crystal; symmetry; case; theory; remark; result; observed
Sr-Zn-In compound SrZnIn; C2/m; at the lattice parameters of CaZnIn; SOGGA; -; average DOS within approximately ±0.2 eV of the Fermi level 0.464 states/eV per atom; -
BaSrMgGa2Bi4; Cm; -; r²SCAN; -; atomic volume 31.2 Å^3/atom; -
Co-Fe-Ni compound CoFe2Ni9; P4/mmm; -; MACE-MPA-0 (machine-learned potential); -; ΔH_f -0.05 eV per atom; -
Ti2TaC; P63/mmc; at 20 GPa; AM05; -; average DOS within approximately ±0.2 eV of the Fermi level 0.836 states/eV per atom; -
Mg-Ir-Au-In compound Mg4IrAuIn2; P-6m2; -; r2SCAN+SOC; -; ΔH_f -0.39 eV per atom; -
Zr-Pd-Ga compound ZrPd5Ga; P4/mmm; ε_[001] = +1%, uniaxial; r²SCAN; -; mean transverse strain ε_trans -0.381 %; -
Sr-Ir-Rh-Zn compound Sr2IrRhZn4; Amm2; [001]–[100] shear strain: +3.38%; HISS; -; calculated bandgap energy 0.00 eV; -
Ti4Ir2Co4NiPtAl4; I-42m; -2% uniaxial strain along [001]; GGA-PBEsol; -; "average DOS within approximately ±0.4 eV of the Fermi level 0.628 states/eV per atom; spin polarisation near the Fermi level 7.88 %; largest atomic spin magnetic moment 1.012 Bohr magnetons; strain energy 0.450 meV atom⁻¹; longitudinal stress in uniaxial tension (+) or compression (−) -2.009 GPa"; -
palladium copper germanide (Pd4Cu3Ge); I4/mmm; -; GGA-PBEsol; -; ΔH_f -0.29 eV per atom; -
molybdenum tungsten antimonide (MoWSb3); Cm; -; PET-OMat-S (machine-learned potential); -; atomic volume 21.6 Å^3/atom; -
Hf2PtS4Se2; Cm; -; rev-vdW-DF2; -; atomic volume 21.6 Å^3/atom; -
NaLaNi6O8; R-3; -; PBE+U; -; ΔH_f -1.37 eV per atom; -
YTaN2O; Ima2; -; MACE-MPA-0 (machine-learned potential); without LO-TO splitting; highest phonon wavenumber at q = 0 (without LO–TO splitting) 897 cm^-1; -
Ag2HgSiSe4; Pmn21; -; GGA-PBEsol; doubtful: the gap is so narrow that the bands may be crossed or inverted; calculated E_g (direct) 0.016 eV; -
CH3BrClF; Pnma; -; r2SCAN+D3(BJ); -; "unit cell dimension a 9.234 Å; lattice parameter b 6.376 Å; c-axis length 6.764 Å; density 2.492 g/cc; avg. NN distance r_NN 1.416 Å"; -
Sc2FeIr2CoAl2; P-4m2; -; MACE-MPA-0 (machine-learned potential); -; ΔH_f -0.68 eV per atom; -
lutetium cobalt arsenide (LuCo2As2); I4/mmm; -; GGA-PBEsol; doubtful; magnetocrystalline anisotropy energy (MAE, easy axis positive) 0.109 meV atom⁻¹; -
hafnium niobium platinum sulfide (HfNbPtS6); P3m1; ε_[11-20] = -1%, uniaxial; SCAN+rVV10; -; "power reflection coefficient at 589 nm 36.61 %; real part of the complex refractive index at 589 nm 3.784; absorption index k at 589 nm 0.996; real part of the complex refractive index at 193 nm 2.302; absorption index k at 193 nm 1.737"; -
C11H17NS3; P1; -; HSE06+D3; doubtful; electron effective mass m* 5.52 m_e; -
Ta-Nb-Co compound TaNbCo4; P-3m1; P-3m1 ordering, 62% unlike pairs; r²SCAN; -; magnetization M 1.17 μ_B/atom; -
Ge2SnSi3C6; P1; -; GGA-PBEsol; doubtful: the gap is so narrow that the bands may be crossed or inverted; calculated bandgap energy 0.13 eV; -
Lu-Rh-Pt compound Lu3Rh2Pt; P4/mmm; -; HSE; -; "elastic stiffness c11 92.59 GPa; elastic stiffness c12 147.9 GPa; elastic stiffness c13 143.8 GPa; elastic stiffness c33 102.6 GPa; elastic stiffness c44 48.67 GPa"; -
Y-Fe compound YFe; P63/mmc; -; HSE; -; bulk elastic modulus 96 GPa; -
Pb2CoTeO6; R-3; +3.6% uniaxial strain along [0001]; HSE; -; mean transverse strain ε_trans -1.082 %; -
SrMoF6; R-3; -; CHGNet 0.3.0 (machine-learned potential); without LO-TO splitting; highest phonon wavenumber at q = 0 (without LO–TO splitting) 669 cm^-1; -
Ti3VC2P2; P-6m2; P-6m2 ordering, 20% unlike pairs; GGA-PBEsol; -; bulk elastic modulus 211 GPa; -
wolframite-type NiMoO4; -; pressurized to 20 GPa; mBJ; -; largest atomic spin magnetic moment 1.735 Bohr magnetons; NiMoO4 (C2/m) at ambient pressure: ordered moment 1.62 μB (for Ni, 1.5 K, neutron powder diffraction)
CoAu2Ni2; I4mm; -; PET-OMat-S (machine-learned potential); -; frequency of the lowest Γ-point optical mode (negative values denote imaginary frequencies) 67.32 cm^-1; -
InGa5P2Sb4; P3m1; biaxial ε_∥ = +1.5%, (0001) plane; PET-MAD-S 1.6+D3(BJ) (machine-learned potential); -; atomic volume 27.0 Å^3/atom; -
C7H11NO5; P-1; ε_[010] = +2%, uniaxial; HSE06+D3(BJ); doubtful; electron effective mass m* 6.04 m_e; -
SrPdSn2; Cmcm; -; HSE; -; bulk elastic modulus 60 GPa; -
Mg5SnS5Se; Pm; -; HSE; -; calculated bandgap energy 1.64 eV; -